At the rev-vdW-DF2 level, ZrW2C2 (Immm) shows a density of states within about 0.2 eV of the Fermi energy of 0.468 states/eV per atom.
At the r²SCAN0 level, Gd1 Rb1 S1 Se1 (P2/m, monoclinic) shows a cell volume per atom of 29.7 Å3/atom.
According to HSE06 hybrid DFT, Cu1 Ta1 Te5 (Cmcm, orthorhombic) (remark: doubtful) has a density of states within about 0.4 eV of the Fermi energy of 0.347 states/eV per atom.
According to PBEsol+D3(BJ), BaBi2Al2O7 (R32) (remark: doubtful) has a hole effective mass (harmonic mean over directions) of 4.924 mₑ.
At the OFR2 level, RhNi2Cu2Al5 (P4mm) shows a density of states within about 0.2 eV of the Fermi energy of 0.348 states/eV per atom.
According to HSE06 hybrid DFT, Cs2NaScCl6 double perovskite (Fm-3m) (on the lattice of Cs2NaTbCl6) has a theoretical smallest direct gap of 5.544 eV.
According to DD-RSH-CAM, C₁₃H₁₆Ru (P-1, triclinic) (at a pressure of 6 GPa) has a theoretical band gap E_g of 5.19 eV.
At the r²SCAN+D4+SOC level, Ag2 As2 Cu1 Fr3 (C2/m, monoclinic) (remark: doubtful: it includes the strain energy of another functional's geometry) shows a formation energy from the elements of -0.35 eV per atom.
In the lab, Ge1 Mg2 O4 (Fd-3m) shows a highest zone-centre phonon of 777 cm⁻¹ (powder, Raman). According to r2SCAN meta-GGA, Ge1 Mg2 O4 (I-42d, tetragonal) (remark: without LO-TO splitting) has a highest phonon wavenumber at q = 0 (without LO–TO splitting) of 799 cm^-1.
According to vdW-DF-cx, Br2 I2 Ir1 (Cmmm, orthorhombic) has a density of states within about 0.2 eV of the Fermi energy of 0.975 states/eV per atom.
According to r2SCAN meta-GGA, Cd1 Mn1 Nb1 O6 Zn1 (P1, triclinic) (ferromagnetically ordered) has a magnetic moment per atom of 0.40 μB/atom.
In experiments on Bi2 Te3 (R-3m), the band gap is 0.15 eV (0 K). At the N12-SX level, Bi2 Te3 (C2/m, monoclinic) shows a theoretical band gap E_g of 1.09 eV.